How well do first-principles methods describe CuC10N2H8I2Cl2 (P-1)?

Volume: calculated: rVV10 13.38 Å³/atom; r2SCAN+D3(BJ)-ATM 13.53 Å³/atom; r2SCAN+rVV10 13.23 Å³/atom; r2SCAN+D3(BJ) 13.39 Å³/atom | measured: 13.66 Å³/atom (120 K, diffraction)